Co4GaGe3 (space group Pmc2_1, No. 26) by PET-OMat-S (machine-learned potential) -> lowest optical phonon at the zone centre (negative if imaginary) 60.92 cm⁻¹
AlZn (space group Pmma, No. 51) by CHGNet 0.3.0 (machine-learned potential) -> lowest optical phonon at the zone centre (negative if imaginary) 39.79 cm⁻¹
wurtzite gallium monophosphide (space group P6_3mc, No. 186) by DFT-PBE -> lowest optical phonon at the zone centre (negative if imaginary) 74.77 cm⁻¹
Ge3Si (space group R3m, No. 160), (11-20)-plane biaxial strain: +1.2% by DFT-PBE -> lowest optical phonon at the zone centre (negative if imaginary) 70.37 cm⁻¹
InGaSe2, two-dimensional (2D) nanosheet, +1.6% in-plane uniaxial strain perpendicular to the shortest lattice vector, other dimensions fixed by PET-OMat-S (machine-learned potential) -> lowest optical phonon at the zone centre (negative if imaginary) 41.49 cm⁻¹
InBSF4 (space group F-43m, No. 216) by SevenNet-l3i5 (machine-learned potential) -> lowest optical phonon at the zone centre (negative if imaginary) -100.0 cm⁻¹
wurtzite carborundum, (10-10)-plane biaxial strain: +2.4% by MS2 -> lowest optical phonon at the zone centre (negative if imaginary) 259.5 cm⁻¹
Pb2HfTiO6 (space group P4/mmm, No. 123) by DFT-PBEsol -> lowest optical phonon at the zone centre (negative if imaginary) -194.6 cm⁻¹
MgZn2HgSe4 (space group Pmm2, No. 25) by DFT (r2SCAN) -> lowest optical phonon at the zone centre (negative if imaginary) 28.20 cm⁻¹
In3Ag5S4 (space group Cm, No. 8) by DFT-PBEsol -> lowest optical phonon at the zone centre (negative if imaginary) -42.37 cm⁻¹
molybdenum monophosphide (space group P6_3/mmc, No. 194), (0001)-plane biaxial strain: +2% by DFT (LDA) -> lowest optical phonon at the zone centre (negative if imaginary) 179.3 cm⁻¹
SnSi3 (space group Fmm2) by DFT (LDA) -> lowest optical phonon at the zone centre (negative if imaginary) 98.40 cm⁻¹
boron nitride (space group Fmm2, No. 42) by optB88-vdW -> lowest optical phonon at the zone centre (negative if imaginary) 713.2 cm⁻¹
cubic perovskite KZnF3 (space group Pm-3m) by PBEsol+D3(BJ) -> lowest optical phonon at the zone centre (negative if imaginary) 126.2 cm⁻¹, mean electronic relative permittivity 2.415, long-wavelength refractive index (mean over directions) 1.554, birefringence (extraordinary less ordinary index) 0.000 [experiment: electronic permittivity = 2.17 (single crystal, infrared reflectivity at room temperature), refractive index = 1.53 (at 589 nm)]
CuHgO2 (space group P3m1, No. 156) by MACE-MPA-0 (machine-learned potential) -> lowest optical phonon at the zone centre (negative if imaginary) 12.45 cm⁻¹
TaSbO5 (space group Amm2, No. 38) by SevenNet-l3i5 (machine-learned potential) -> lowest optical phonon at the zone centre (negative if imaginary) 35.19 cm⁻¹
CdSnSeTe (space group Pmm2, No. 25), at the lattice parameters of CdZnSeTe by PET-OMat-S (machine-learned potential) -> lowest optical phonon at the zone centre (negative if imaginary) -60.85 cm⁻¹
In2AlP3 (space group P3m1, No. 156) by DFT-PBE -> lowest optical phonon at the zone centre (negative if imaginary) 50.36 cm⁻¹
niobium monophosphide (space group I4_1md, No. 109), (001) in-plane biaxial strain of -3%, no out-of-plane cell relaxation by PET-MAD-S 1.6 (machine-learned potential) -> lowest optical phonon at the zone centre (negative if imaginary) 187.1 cm⁻¹
CuAu-type LiBi by PBE+D3 -> lowest optical phonon at the zone centre (negative if imaginary) 189.4 cm⁻¹
ScAu2 (space group Fd-3m, No. 227) by DFT-PBEsol -> lowest optical phonon at the zone centre (negative if imaginary) -53.42 cm⁻¹
K2AgBr3 (space group P-3m1) by DFT (LDA) -> lowest optical phonon at the zone centre (negative if imaginary) 59.87 cm⁻¹
YGaScN3 (space group Cm) by PET-OMAD-S (machine-learned potential) -> lowest optical phonon at the zone centre (negative if imaginary) 138.6 cm⁻¹
PbHgS2 (space group P3m1, No. 156) by PET-OMat-S (machine-learned potential) -> lowest optical phonon at the zone centre (negative if imaginary) 16.29 cm⁻¹